Computed values

barium lutetium oxide (Ba2Lu2O5) (space group P4/mmm), P = 8 GPa
functional: PBEsol+D3(BJ)
volume: 15.5 Å³ per atom

intermetallic Ti2W7 (space group P-3m1)
functional: HSEsol
computed energy band gap: 0.00 eV

intermetallic TaCuCo4 (space group F-43m)
functional: PBEsol+DMFT
largest lasting magnetic moment of any d shell in the paramagnetic regime: 0.412 μB
max. d-shell μ_inst: 1.492 μB
quasiparticle mass enhancement factor m*/mb: 1.674

Ta2WMo (space group P4mm)
functional: PBEsol
electrical resistivity at 300 K: 5.1 uOhm cm

hafnium indium nitride (Hf3InN) (space group Pmmm)
functional: PET-OMAD-S (machine-learned potential)
shear modulus (VRH average): 49.97 GPa
E_VRH: 132.5 GPa
isotropic Poisson ratio (VRH): 0.326
longitudinal sound speed in the polycrystalline material: 3.928 km/s
polycrystalline transverse sound velocity: 1.997 km/s
Debye temperature from elastic wave velocities: 256.1 K

copper scandium aluminum sulfide (Cu2ScAlS4) (space group I-42m)
functional: PBEsol
volume: 19.1 Å³ per atom

niobium cobalt silicide (NbCoSi) (space group F-43m)
functional: rSCAN
volume: 14.6 Å³ per atom

VCoGe (space group F-43m)
functional: HSE06
computed energy band gap: 1.64 eV

Ga2Sb4N3As3 (space group Pmm2), cell parameters taken from Ga2Al4N3As3
functional: PBEsol
computed energy band gap: 0.00 eV

chalcopyrite AgAlS2 (space group I-42d), biaxial ε∥ = +1.2%, (001) plane
functional: HSE06
volume: 21.5 Å³ per atom
observed: unstrained AgAlS2 (I-42d): volume 20.80 Å³/atom (diffraction)

titanium iron boride (Ti2FeB6) (space group R-3m)
functional: r²SCAN+SOC
electronic density of states near the Fermi level (within about 0.2 eV): 0.317 states/eV per atom
highest spin moment of any atom: 3.121 μB
max. abs. orbital moment on a single atom: 0.043 μB

intermetallic MgRhZn (space group Amm2), biaxial ε∥ = +1%, (100) plane
functional: r²SCAN
maximum first-shell bond length around zinc: 3.125 Å
relative change in the (100) interplanar spacing: -0.697 %